Calculated properties

Within EAM (force field), TiW3Fe8 (P3m1) is found to have a volume of 13 Å³ per atom.
triclinic La4Sc3InO12 (P-1, No. 2) was studied in PBE, where its volume equals 14 Å³ per atom.
Within rev-vdW-DF2, rhombohedral GeSb2SeTe3 (R3m, No. 160) is found to have a volume of 30 Å³ per atom.
B31 MnP was studied in CHGNet 0.3.0 (machine-learned potential), where its volume equals 12 Å³ per atom. In the lab, it shows a volume of 12.34 Å³/atom (diffraction).
BiSbSe2Te (C2/m) was studied in PET-OMAD-S+D3(BJ) (machine-learned potential), where its volume equals 27 Å³ per atom.
ScAlN2 (R-3m) was studied in PBE, where its volume equals 10 Å³ per atom.
triclinic TiZrSnSiO8 (P-1, No. 2) was studied in rigid-ion Morse (force field), where its volume equals 11 Å³ per atom.
hexagonal HfTaN2 (P-6m2, No. 187) was studied in r²SCAN, where its volume equals 11 Å³ per atom.
Within PBE, rhombohedral YSc3In4O12 (R3, No. 146) is found to have a volume of 13 Å³ per atom.
Within PBEsol, orthorhombic ordered InSb0.875As0.125 (Fmm2, No. 42) is found to have a volume of 34 Å³ per atom.
Within PBE, trigonal InGaAsSb (P3m1, No. 156) is found to have a volume of 30 Å³ per atom.
rhombohedral KYS2 (R-3m, No. 166) was studied in MACE-MPA-0 (machine-learned potential), where its volume equals 26 Å³ per atom. Measurements on it find a volume of 25.54 Å³/atom (293 K, diffraction).
Within r²SCAN, tetragonal In3AsSb2 (I-4m2, No. 119) is found to have a volume of 33 Å³ per atom.
monoclinic ordered Hf0.5Zr0.5O2 (Pc, No. 7) was studied in PBEsol, where its volume equals 11 Å³ per atom.
Within MACE-MPA-0 (machine-learned potential), YLuScAlO6 (R3) is found to have a volume of 12 Å³ per atom.
tetragonal ordered Mg0.5Cd0.5O (P4/mmm, No. 123) was studied in revTPSS, where its volume equals 12 Å³ per atom.
hexagonal ZnSe was studied in PBEsol, where its volume equals 22 Å³ per atom. Experiment gives ZnSe (P63mc) a volume of 22.39 Å³/atom (diffraction).
Within PBE, triclinic Sr5Sb2PO12 (P-1, No. 2) is found to have a volume of 14 Å³ per atom.
cubic Cs2SnI6 (Fm-3m, No. 225) was studied in SevenNet-l3i5+D3(BJ) (machine-learned potential), where its volume equals 44 Å³ per atom. In experiments on it, the volume is 43.67 Å³/atom (293 K, diffraction).
Within PET-OMat-S (machine-learned potential), SnSi3 (P3m1) is found to have a volume of 24 Å³ per atom.
InGaAlBP4 (Cm) was studied in GFN1-xTB (tight binding), where its volume equals 20 Å³ per atom.
Within PET-OMat-S (machine-learned potential), cubic Ir3Pd (Pm-3m, No. 221) is found to have a volume of 15 Å³ per atom.
hexagonal MnCoP (P-62m, No. 189) was studied in MACE-MPA-0 (machine-learned potential), where its volume equals 11 Å³ per atom. Experiment gives MnCoP (Pnma) a volume of 11.64 Å³/atom (diffraction).
tetragonal MoCrAl (I4mm, No. 107) was studied in SevenNet-l3i5 (machine-learned potential), where its volume equals 14 Å³ per atom.
cubic Cs2SiF6 (Fm-3m, No. 225) was studied in r²SCAN, where its volume equals 19 Å³ per atom. In the lab, it shows a volume of 19.52 Å³/atom (diffraction).
monoclinic W2MoS4Se2 (Cm, No. 8) was studied in PBE+D3(BJ), where its volume equals 18 Å³ per atom.
orthorhombic Sb2SSeI2 (Pmc21, No. 26) was studied in MACE-MPA-0+D3(BJ) (machine-learned potential), where its volume equals 31 Å³ per atom.
Within PBE+D3(BJ), 4H-SnS2 (P63mc) is found to have a volume of 23 Å³ per atom.
alpha-Ge was studied in r²SCAN, where its volume equals 23 Å³ per atom. Experimentally, it has a volume of 22.63 Å³/atom (298 K, diffraction).
Within PBEsol, γ-CuTi-type TiAg is found to have a volume of 17 Å³ per atom. When TiAg (P4/mmm) is measured, the volume is 17.17 Å³/atom (diffraction).
Within Stillinger-Weber (force field), monoclinic ordered Zn0.5Hg0.5S (Cm, No. 8) is found to have a volume of 22 Å³ per atom.
Within r2SCAN+D3(BJ), monoclinic Nb2W2SSe7 (Pm, No. 6) is found to have a volume of 21 Å³ per atom.